formula; space group; case; experiment; functional; remark; result
tetragonal Pb₂HfTiO₆; P4mm, #99; -; -; HSE06; -; calculated E_gap 3.56 eV
trigonal CdHfMoO₆; P312, #149; -; -; PET-MAD-S 1.6 (machine-learned potential); -; V/N 12.7 Å³ per atom
orthorhombic MnSiN₂; Pna2₁, #33; (001)-plane biaxial strain: +3.6%, cell clamped out of plane; -; PBEsol; -; "mean nearest-neighbor separation 1.856 Å; smallest first-neighbour distance of manganese 2.109 Å; longest Mn–neighbour distance in the first coordination sphere 2.153 Å"
trigonal SnPtS₂Se₂; P3m1, #156; -; -; PBE0@PBE; -; calculated E_gap 1.24 eV
tetragonal HfSF₂; P4/mmm, #123; -; -; r2SCAN; -; V/N 20.7 Å³ per atom
cubic Y₄Sb₂Te₃; P4̄3m, #215; -; -; PET-OMat-S+D3(BJ) (machine-learned potential); -; V/N 39.1 Å³ per atom
rhombohedral TeO₃; R3̄c, #167; 10 GPa; -; PBE; -; lowest Γ-point phonon frequency excluding acoustic modes (imaginary reported as negative) 201.5 1/cm
cubic TiNbRu₂; Fm3̄m, #225; 15 GPa; -; r2SCAN; doubtful; mean density of states in a window of roughly ±0.2 eV centred on EF 0.693 states/eV per atom
FeMnF4; Cmmm; -; -; SevenNet-0 (machine-learned potential); -; "G_VRH 21.67 GPa; VRH Young's modulus 59.63 GPa"
wurtzite GaN; -; -1.5% isotropic strain within the (112̄0) plane; unstrained GaN (2H, P63mc): band gap 3.4 eV; HSE06@PBE; -; calculated E_gap 3.33 eV
Mo₃S₅Se; -; free-standing 2D crystal; -; PW91; doubtful: it includes the strain energy of another functional's geometry; enthalpy of formation -0.86 eV per atom
trigonal GeBiSb₃Te₇; P3m1, #156; (0001)-plane biaxial strain: +1.5%, cell clamped out of plane; -; LDA; -; calculated E_gap 0.28 eV
A15 V₃Co; -; -; -; SevenNet-0 (machine-learned potential); -; V/N 12.5 Å³ per atom
Li3Cd; Fm-3m; -; -; PBEsol; -; "unit-cell edge length a 6.562 Å; crystallographic density Dx 3.131 g cm⁻³; mean nearest-neighbor separation 2.842 Å"
rhombohedral Y₂NP; R3̄m, #166; under uniaxial strain of -1.6% in the [11̄00] direction; -; PBEsol; -; "unit-cell edge length a 3.613 Å; cell parameter along the c axis 18.58 Å; crystallographic density Dx 5.227 g cm⁻³; mean nearest-neighbor separation 2.530 Å; smallest first-neighbour distance of yttrium 2.462 Å; longest Y–neighbour distance in the first coordination sphere 2.732 Å"
orthorhombic KLaTi₂O₆; Amm2, #38; (001)-plane biaxial strain: +1%, cell clamped out of plane; -; PET-OMAD-S (machine-learned potential); without LO-TO splitting; top zone-centre optical mode 680 1/cm
rhombohedral Rb₂O₆IBr; R3m, #160; +1.5% isotropic strain within the (101̄0) plane; -; LDA; -; V/N 17.0 Å³ per atom
orthorhombic Fe₇Co; Cmmm, #65; -; -; PET-OMat-S (machine-learned potential); -; lowest Γ-point phonon frequency excluding acoustic modes (imaginary reported as negative) 55.63 1/cm
wurtzite CdS; P6₃mc, #186; 4 GPa; CdS (P63mc) at ambient pressure: volume 25.12 Å³/atom (diffraction); PET-MAD-S 1.6 (machine-learned potential); -; V/N 23.9 Å³ per atom
InAl2P3; Pmm2; -1.2% biaxial strain in the (010) plane; -; PBE; without LO-TO splitting; top zone-centre optical mode 440 1/cm
Ga8Se7S; P3m1; -1% biaxial strain in the (0001) plane; -; PBE+D3(BJ); -; V/N 23.7 Å³ per atom
Al2O3; Pnnm; -; -; PBEsol; -; electron effective mass 0.44 m0
rhombohedral Li₄Y₃GaSe₈; R3m, #160; -; -; PBE; -; electron effective mass 0.35 m0
trigonal Ga₂AlN₃; P3m1, #156; P3m1 ordering, 33% unlike pairs; Ga2AlN3 (alloy, P63mc): band gap 4.09 eV (film, photoluminescence peak); HSE06@PBE; -; calculated E_gap 3.52 eV
tetragonal Gd₂FeRh₅B₂; P4/mbm, #127; -; -; PBE+U; -; enthalpy of formation -0.57 eV per atom
tetragonal LaBiAl₂O₆; I4̄2m, #121; -; -; PBE; -; enthalpy of formation -2.64 eV per atom
hexagonal NiPd; P6̄m2, #187; -; -; PBEsol; -; "crystallographic density Dx 10.75 g cm⁻³; mean nearest-neighbor separation 2.590 Å; unit-cell edge length a 2.657 Å; cell parameter along the c axis 4.174 Å; ⟨dNN⟩ (Ni site, 12-fold coordination) 2.623 Å"
rhombohedral PbSiSb₂; R3m, #160; -; -; LDA; -; "mean density of states in a window of roughly ±0.2 eV centred on EF 0.299 states/eV per atom; average Fermi velocity 5.041 10⁵ m/s"
NbAl5; P6322; -; -; AM05; -; V/N 16.0 Å³ per atom
CrGeTe₃; -; free-standing 2D crystal, in the CrSiTe₃ lattice; -; HSE03; -; E_vac − E_VBM 4.96 eV
rhombohedral Ag₄AsH; R3̄m, #166; -; -; PBEsol; -; "crystallographic density Dx 9.186 g cm⁻³; mean nearest-neighbor separation 2.234 Å; unit-cell edge length a 4.638 Å; cell parameter along the c axis 14.77 Å; ⟨dNN⟩ (H site, 2-fold coordination) 1.744 Å"
InGa3P4; R3m; -; -; GFN1-xTB (tight binding); -; V/N 23.2 Å³ per atom